DFT results

| Crystal | Space group | System | experiment | Functional | Remark | Result |
|---|---|---|---|---|---|---|
| ZnCl2 | Pna21 | - | formation enthalpy -415.1 kJ/mol (at 298 K) | DFT-PBEsol | - | formation energy per atom -1.16 eV/atom |
| (010) orthorhombic ordered Sn₀.₅Ge₀.₅O₂ surface | Cmmm, No. 65 | film 6.6 angstroms in thickness | - | DFT-PBE | - | ionization potential 7.88 eV |
| PdTe2 | P-3m1 | (10-10) surface, 14.2 Å film | - | WC | doubtful: it includes the strain energy of another functional's geometry | surface energy σ 0.65 J m-2 |
| rhombohedral ordered Mg₀.₅Zn₀.₅O | R3̄m, No. 166 | neutral vacant Zn site, in-plane biaxial strain of -1.5%, (0001) orientation (pseudocubic {111}), 28-atom simulation cell | - | DFT-PBEsol | - | mean outward displacement of first-shell atoms from the defect site 0.125 Å; max. displacement of host atoms 0.130 Å |
| (110) zinc blende cadmium(II) sulfide surface | F4̄3m, No. 216 | film 10.3 angstroms in thickness | bulk CdS (sphalerite, F-43m): band gap 2.42 eV (298 K) | DFT-HSE06 | - | computed smallest direct gap 2.632 eV |
| (100) tetragonal Cs₂PdI₆ surface | I4/mmm, No. 139 | film 13.8 angstroms in thickness | - | DFT-PBE | - | computed smallest direct gap 0.506 eV |
| (112̄0) rhombohedral ordered Si₀.₅Ge₀.₂₅Sn₀.₂₅ surface | R3m, No. 160 | hydrogen-terminated film, 8.2 Å thick | - | DFT-PBEsol | - | computed smallest direct gap 1.060 eV |
| rhombohedral InCu₃O₂ | R3̄m, No. 166 | neutral vacant Cu site, periodic cell with 24 atoms | - | PBE+rVV10L | doubtful | density of electronic states g(E) within roughly 0.4 eV on either side of the Fermi level 0.161 states/eV per atom |
| rhombohedral ScTaC₂ | R3̄m, No. 166 | neutral interstitial B atom, 28-site supercell, all Δμ = 0 relative to the elemental phases | - | SevenNet-l3i5 (machine-learned potential) | - | energy of formation 1.68 eV |
| (0001) hexagonal Pd₃Zn surface | P6₃/mmc, No. 194 | film 4.5 angstroms in thickness | - | DFT (LDA) | doubtful: it includes the strain energy of another functional's geometry | surface energy σ 1.73 J m-2 |
| Ni (nickel) | - | (001) surface, film 10.4 angstroms in thickness | work function 5.22 eV ((001) face) | rSCAN | - | E_vac − EF 5.09 eV |
| (112̄0) rhombohedral ZnSiSe₃ surface | R3c, No. 161 | film 9.7 angstroms in thickness | - | DFT-PBE | doubtful: the cells may differ in a second way, such as a distortion that only some of them made, so their differences needn't come from the stated change | ionization potential 5.59 eV |
| (110) modified-fluorite ruthenium oxide surface | - | film 3.4 angstroms in thickness | - | DFT-r2SCAN | - | density of electronic states g(E) within roughly 0.2 eV on either side of the Fermi level 0.801 states/eV per atom |
| (101̄0) trigonal W₂Mo surface | P3̄m1, No. 164 | film 11.6 angstroms in thickness | - | DFT-PBEsol | - | average distance from each atom to its closest neighbor 2.619 Å; z_max − z_min of the slab's atomic positions 9.930 Å; minimum atomic pair distance r_min 2.533 Å |
| cubic ordered HgTe₀.₇₅Se₀.₂₅ | P4̄3m, No. 215 | - | - | DFT-PBE | - | crystallographic density Dx 7.409 g/cc; average distance from each atom to its closest neighbor 2.800 Å; lattice constant a 6.568 Å; average nearest-neighbor distance around Se (CN = 4) 2.754 Å; average nearest-neighbor distance around Te (CN = 4) 2.875 Å |
| triclinic Ti₆CN₅ | P1̄, No. 2 | neutral vacant N site (site 3 of 3), periodic cell with 24 atoms | - | DFT-r2SCAN | - | density of electronic states g(E) within roughly 0.4 eV on either side of the Fermi level 0.378 states/eV per atom |
| szomolnokite (H₂FeSO₅) | - | neutral Fe antisite on the S site, periodic cell with 36 atoms | - | DFT-PBEsol | not the ground state | net spin magnetization integrated over the cell 24 Bohr magnetons |
| (112̄0) trigonal ordered Mg₀.₇₅Zn₀.₂₅O surface | P3m1, No. 156 | film 8.0 angstroms in thickness | - | DFT (LDA) | - | E_vac − E_CBM 3.33 eV |
| HfNbC₂ | - | (11-20) film, slab thickness ca. 8 Å, Miller indices {110} in the underlying cubic lattice, W substitution at the outermost Nb positions | - | DFT-PBE | - | average distance from each atom to its closest neighbor 2.151 Å; vertical distance between the top and bottom atoms 6.417 Å; nearest-neighbor distance between a substituted site and the rest of the film 2.024 Å |
| tetragonal Ni₃S₄ (trinickel tetrasulfide) | I4₁/amd, No. 141 | neutral S antisite on the Ni site (4-fold site), S-rich case, periodic cell with 28 atoms | - | SevenNet-0 (machine-learned potential) | doubtful | energy of formation 1.65 eV |
| rhombohedral ordered Ga₀.₆Al₀.₄P₀.₄As₀.₆ | R3m, No. 160 | - | - | DFT-PBE | - | formation energy per atom -0.45 eV/atom |
| trigonal YSc₂N₃ | P3̄m1, No. 164 | - | - | DFT (LDA) | - | formation energy per atom -2.20 eV/atom |
| (112̄0) rhombohedral Ga₂NP surface | R3m, No. 160 | film 7.0 angstroms in thickness | - | SevenNet-0 (machine-learned potential) | - | surface energy σ 0.37 J m-2 |
| monoclinic ScInSi₂O₇ | C2, No. 5 | neutral vacant O site (site 3 of 4), 33-site supercell, all Δμ = 0 relative to the elemental phases | - | MACE-MPA-0 (machine-learned potential) | - | energy of formation 5.60 eV |